{"formula": "Mn₄HgO₈", "sg": "C2/m", "case": "in the unit cell of Mn₄ZnO₈", "xc": "revPBE", "net magnetic moment [μB/atom]": 0.12}
{"formula": "ordered Zr₀.₅Ti₀.₅Si", "sg": "Pmn2₁", "case": "-0.8% (001) biaxial strain", "xc": "MACE-MPA-0 (machine-learned potential)", "energy relative to the unstrained cell [meV/atom]": 2.158, "mean in-plane stress, positive in tension [GPa]": -2.713}
{"formula": "Li₂ClF", "sg": "P4/mmm", "xc": "SevenNet-l3i5 (machine-learned potential)", "formation energy [eV/atom]": -2.25}
{"formula": "Ca₄CSeI₂", "sg": "C2/m", "xc": "revPBE", "calculated smallest direct gap [eV]": 1.011}
{"formula": "α-cristobalite SiO2", "sg": "P41212", "xc": "PBE+D3(BJ)", "calculated band gap [eV]": 5.51, "observed": "SiO2 (amorphous, fused silica): band gap 8.9 eV"}
{"formula": "Ag₂TaNbO₆", "sg": "Amm2", "xc": "HSE06@PBE", "calculated band gap [eV]": 3.11}
{"formula": "PtPdNi2Si4", "sg": "Pm", "case": "+1% biaxial strain in the (010) plane", "xc": "GGA-PBEsol", "volume [Å³/atom]": 13.4}
{"formula": "hcp Ir", "sg": "P6₃/mmc", "xc": "r²SCAN", "volume [Å³/atom]": 14.4, "observed": "Ir (Fm-3m): volume 14.15 Å³/atom (diffraction)"}
{"formula": "W₆Mo", "sg": "Fmmm", "xc": "GGA-PBEsol", "density of states within about 0.2 eV of the Fermi level [states/eV per atom]": 0.493}
{"formula": "LiCH3S3", "sg": "Pna21", "xc": "MACE-MPA-0+D3(BJ) (machine-learned potential)", "remark": "without LO-TO splitting", "highest zone-center phonon frequency [cm-1]": 2924}
{"formula": "Sn2SeS3", "case": "sheet, +3% biaxial strain in its plane", "xc": "GGA-PBE", "ionization energy [eV]": 6.72}
{"formula": "YPO₄", "sg": "I4₁/amd", "case": "in the unit cell of ScPO₄", "xc": "GGA-PBEsol", "mean distance to the nearest neighbour [Å]": 1.624, "mean distance from the Y site to its 8 nearest neighbours [Å]": 2.227}
{"formula": "MgAgZnSn", "sg": "F-43m", "xc": "PET-OMAD-S (machine-learned potential)", "elastic constant C11 [GPa]": 50.17, "elastic constant C12 [GPa]": 75.76, "elastic constant C44 [GPa]": 6.61}
{"formula": "CrPbO4", "sg": "Cmmm", "case": "+1% biaxial strain in the (001) plane", "xc": "GGA-PBE", "calculated band gap [eV]": 0.00, "observed": "unstrained CrPbO4 (monazite, monoclinic P21/n, P21/c): band gap 2.3 eV (optical absorption)"}
{"formula": "cubic Laves phase CaPd₂", "case": "P = 4.5 GPa", "xc": "GGA-PBE", "lattice constant a [Å]": 7.630, "density [g/cm³]": 7.565, "mean distance to the nearest neighbour [Å]": 2.853, "shortest distance from Ca to its first shell of neighbours [Å]": 3.163, "longest distance from Ca to its first shell of neighbours [Å]": 3.304, "change in volume [%]": -4.235, "observed": "CaPd2 (C15, Fd-3m) at ambient pressure: a = 7.652 Å"}
{"formula": "TaMoS₄", "sg": "P-6m2", "case": "+2% (0001) biaxial strain", "xc": "DFT-LDA", "calculated band gap [eV]": 0.00}